Calculated properties

ordered ReS1.25Se0.75 (P3m1, #156)
functional: HSE06+D3(BJ)
lowest optical phonon frequency at Γ (imaginary shown as negative): 21.90 cm-1

BaMg2O3 (Immm, #71), +1.6% biaxial (100) strain at constant perpendicular cell length
functional: HSE06+BSE
n_BSE(589 nm): 2.020

ordered Hf0.2Ti0.8S0.8Se1.2 (P3m1, #156), under uniaxial strain of -3.6% in the [1-100] direction
functional: r2SCAN+D3(BJ)
remark: without LO-TO splitting
highest optical phonon frequency at Γ: 381 cm-1

GaNbO4 (P21212)
functional: PBEsol
static dielectric constant ε0: 85.6

Ca2Pd3Si (R-3m, #166), (11-20) plane strained biaxially by +2%
functional: WC
average DOS within approximately ±0.2 eV of the Fermi level: 0.332 states/eV per atom

TaWMo2As4 (Amm2, #38)
functional: PBEsol
intrinsic resistivity at 300 K: 23.5 μΩ-cm

CuY3N (Pm-3m)
functional: PET-MAD-S 1.6 (machine-learned potential)
ΔEf: -0.75 eV/atom

ordered Cd0.75Zn0.25Se0.75Te0.25 (P3m1, #156)
functional: HSE06
calculated energy gap: 1.44 eV

NbMoPd (P4/nmm, #129)
functional: PET-OMAD-S (machine-learned potential)
volume per atom: 15.8 A^3/atom

AlN (F-43m), -0.5% uniaxial strain along [111]
functional: r2SCAN
a: 4.362 Å
calculated density: 3.280 g/cm^3
mean nearest-neighbor separation: 1.885 Å
shortest bond length from Al to its first coordination sphere: 1.885 Å
longest Al bond length in the first coordination shell: 1.890 Å
average lateral strain: 0.073 %
observed: unstrained AlN (hexagonal, P63mc): density = 3.26 g/cm³ (theoretical); unstrained AlN (zincblende, F-43m): a = 4.37 Å

K2PbSe2O8 (R-3m, #166)
functional: r2SCAN
volume per atom: 15.3 A^3/atom

SrPdBi2O6 (R3, #146)
functional: BEEF-vdW
volume per atom: 15.7 A^3/atom

Cs2AcLaTeS3 (Pm, #6), in the unit cell of Cs2AcLaSeS3
functional: PBEsol
static dielectric constant ε0: 12.8

α-germanium telluride
functional: AM05
lowest optical phonon frequency at Γ (imaginary shown as negative): 77.87 cm-1

Ca2IrInN (P4/mmm, #123)
functional: r2SCAN
a: 5.129 Å
c-axis length: 3.794 Å
calculated density: 6.674 g/cm^3
mean nearest-neighbor separation: 2.423 Å

TaNiSi4 (R-3m, #166)
functional: PBEsol
ΔEf: -0.28 eV/atom

TiAl2Si (I-4m2)
functional: OFR2
ΔEf: -0.40 eV/atom

Li5PO (P4/mmm)
functional: r2SCAN
remark: without LO-TO splitting
highest optical phonon frequency at Γ: 593 cm-1

Li3CeBi2 (P-3m1, #164), (10-10) plane strained biaxially by +0.75%
functional: PBEsol
volume per atom: 23.3 A^3/atom
observed: unstrained Li3CeBi2 (P-3m1): volume = 23.63 Å³/atom (200 K, diffraction)

RbCdYCl6 (P312, #149)
functional: HSE06+BSE
binding energy Eb of the lowest-energy direct exciton: 1.339 eV
photon energy of the first optically allowed exciton resonance: 4.251 eV
n_BSE(589 nm): 1.792

Sc4HfZrN4 (C2/m)
functional: PBEsol
average DOS within approximately ±0.4 eV of the Fermi level: 0.470 states/eV per atom
Voigt–Reuss–Hill shear modulus: 110.0 GPa
Young's modulus (Voigt–Reuss–Hill average): 270.1 GPa
highest phonon frequency at q = 0 for the cell used in the calculation: 539.5 cm-1
mixing enthalpy with respect to Immm Sc2ZrN2 and Immm Sc2HfN2: 0.030 meV per atom
Poisson's ratio (Voigt–Reuss–Hill average): 0.228

PbSi4C3Ge2 (Cm, #8)
functional: r2SCAN
Pb-site bond length averaged over the 2 nearest neighbours: 2.276 Å

GaSn (P-6m2, #187)
functional: PBEsol
volume per atom: 22.7 A^3/atom

ScRhNiCd (F-43m)
functional: PBEsol
remark: without LO-TO splitting
highest optical phonon frequency at Γ: 226 cm-1